Computed values

MACE-MPA-0 (machine-learned potential) gives Cu2AgCo (space group C2/m) (+3% (001) biaxial strain) a volume per atom of 13.6 Å3/atom.
GGA-PBEsol gives stannite Cu2CdSnSe4 (space group I-42m) a volume per atom of 24.1 Å3/atom. Experiment gives it a volume of 24.26 Å³/atom (diffraction).
MACE-MPA-0 (machine-learned potential) gives Mn4O3S3 (space group R32) (+3% (0001) biaxial strain) a volume per atom of 15.6 Å3/atom.
GGA-PBEsol predicts that Ba2FeSnO6 (space group P4/mmm) has a volume per atom of 13.1 Å3/atom.
PBE+U gives Mn2Cu2OF6 (space group Fd-3m) a volume per atom of 12.5 Å3/atom.
GGA-PBE predicts that beta-Ge3N4 (space group P63/m) (-0.8% uniaxial strain along [0001]) has a volume per atom of 12.7 Å3/atom.
LAK predicts that CoFe (space group Pm-3m) has a volume per atom of 12.1 Å3/atom. Measurements on it find a volume of 11.66 Å³/atom (diffraction).
GFN1-xTB (tight binding) predicts that AlIn2P2As (space group P3m1) has a volume per atom of 24.6 Å3/atom.
SevenNet-l3i5 (machine-learned potential) gives Hf2LaKO6 (space group Fm-3m) a volume per atom of 14.1 Å3/atom.
GGA-PBEsol predicts that CsCl-type AlRu has a volume per atom of 13.2 Å3/atom. In experiments on it, the volume is 13.39 Å³/atom (diffraction).
GGA-PBEsol predicts that ordered In0.25Al0.75N (space group Pm) has a volume per atom of 11.6 Å3/atom.
PET-MAD-S 1.6 (machine-learned potential) gives Sb (space group Pm-3m) (started as Pm-3m) a volume per atom of 29.3 Å3/atom. Experimentally, it has a volume of 31.55 Å³/atom (diffraction).
AM05 gives GeSiCSn (space group Cm) (P = 20 GPa) a volume per atom of 14.5 Å3/atom.
GGA-PBEsol gives MgAu2SiS4 (space group I-42m) (P = 4 GPa) a volume per atom of 19.9 Å3/atom.
PET-OMAD-S (machine-learned potential) gives InAg2Mg (space group Fm-3m) a volume per atom of 18.3 Å3/atom.
PBE+D3(BJ) predicts that GaInSeTe (space group P-6m2) (P = 1 GPa) has a volume per atom of 28.7 Å3/atom.